First-principles data

VFe2Ni3O8 (#166) | r²SCAN | magnetic moment 0.21 μ_B/atom
orthorhombic Ni2Si, -2.25% equibiaxial strain in (100) | PET-MAD-S 1.6 (machine-learned potential) | cell volume per atom 10.4 Å3/atom; vs measured: unstrained Ni2Si (Pnma): volume = 10.87 Å³/atom (diffraction)
MoW5N6 (#156) | MACE-MPA-0 (machine-learned potential) (remark: without LO-TO splitting) | highest Γ-point phonon frequency 529 1/cm
β-InSe, uniaxial strain ε = +1% along [0001] | PET-MAD-S 1.6+D3(BJ) (machine-learned potential) | softest optical mode frequency at q = 0 (negative if unstable) 16.56 1/cm
Nb4AlSn (I422) | MACE-MPA-0 (machine-learned potential) | elastic stiffness constant C11 273.3 GPa | elastic stiffness constant C12 218.7 GPa | elastic stiffness constant C13 156.1 GPa | elastic stiffness constant C33 239.5 GPa | elastic stiffness constant C44 82.02 GPa
Pt2ZrLaGe2 (#164), fixed LaZrNi2Ge2 cell | vdW-DF2 | density of states within about 0.2 eV of the Fermi energy 0.563 states/eV per atom
CdAu2SiS2Se2 (#5) | HSE | calculated band gap 1.49 eV
SnPdTe3Se (P3m1), +0.75% biaxial strain in the (0001) plane | MACE-MPA-0 (machine-learned potential) | cell volume per atom 26.8 Å3/atom
Ti2NbTe6 (#12) | rev-vdW-DF2 | calculated band gap 0.00 eV
Sn2TeSe6 (#162), fixed Sn2TeS6 cell | r2SCAN+D3(BJ) | elastic stiffness constant C33 73.54 GPa | elastic stiffness constant C44 19.78 GPa | VRH Poisson's ratio 0.316
B2 VRu (Pm-3m) | rev-vdW-DF2 | B0 265 GPa
ordered ZrS0.2Se1.8 (#156) | r2SCAN+rVV10 | calculated smallest direct gap 1.209 eV
Ga4In3Sb4As3 (#160) | GGA-PBEsol | cell volume per atom 28.5 Å3/atom
PdAu2Co (#123) | EAM (force field) | softest optical mode frequency at q = 0 (negative if unstable) 70.69 1/cm
Cu3CoSc4 (#123), -1.2% equibiaxial strain in (001) | MACE-MPA-0 (machine-learned potential) | cell volume per atom 16.6 Å3/atom
Cr3Fe3Ge2 (R32), on the lattice of Cr3Mo3Ge2 | r²SCAN | magnetic moment 0.84 μ_B/atom
ScGa2In5N8 (#156) | DFT-LDA | mh* (harmonic average over directions) 0.317 m_0
Pt2CaGeSi (#129) | MACE-MPA-0 (machine-learned potential) | cell volume per atom 18.5 Å3/atom
ordered Ge0.2Si0.8 (#119) | HSE | calculated band gap 1.12 eV; vs measured: Ge0.2Si0.8 (alloy, amorphous): optical gap = 1.62 eV (film, hydrogenated (a-Si1-xGex:H), glow discharge)
Ge2H2Cl4 (#14) | HSE06+D3(BJ) (remark: doubtful) | mh* (harmonic average over directions) 6.870 m_0
FeRuNaP2 (#5) | WC | calculated band gap 0.00 eV
InSc2SbO6 (#146), fixed Sc2BiSbO6 cell | GGA-PBEsol | B0 69 GPa
Zn2Cd3Se2Te3 (#160) | GGA-PBEsol | calculated smallest direct gap 0.318 eV
ZrCdN2 (#156), fixed ZnZrN2 cell | HSE | elastic stiffness constant C44 -61.79 GPa
chalcopyrite GaAgSe2 | DFT-LDA | cell volume per atom 23.8 Å3/atom; vs measured: volume = 24.26 Å³/atom (diffraction)
AgIrHf (#63), fixed HfIrCu cell | r²SCAN | B0 264 GPa
t-HfO2 | GLLB-SC | electron effective mass m* 0.98 m_0
Zn6NiIrBa2 (#166), uniaxial strain ε = -2% along [1-100] | r²SCAN | cell volume per atom 21.4 Å3/atom
V3Ta3N10 (#38), -0.5% equibiaxial strain in (001) | r²SCAN (remark: doubtful) | electron effective mass m* 0.81 m_0
C3I3N3 (#167), under 3 GPa | r2SCAN+rVV10 | calculated smallest direct gap 2.496 eV
MnS6F2 (C2/m), spins ferromagnetic | HSE | magnetic moment 0.56 μ_B/atom
Co3Sn2S2 (R-3m), -0.5% biaxial strain in the (10-10) plane | PET-OMat-S (machine-learned potential) | cell volume per atom 15.7 Å3/atom; vs measured: unstrained Co3Sn2S2 (R-3m): volume = 15.54 Å³/atom (diffraction)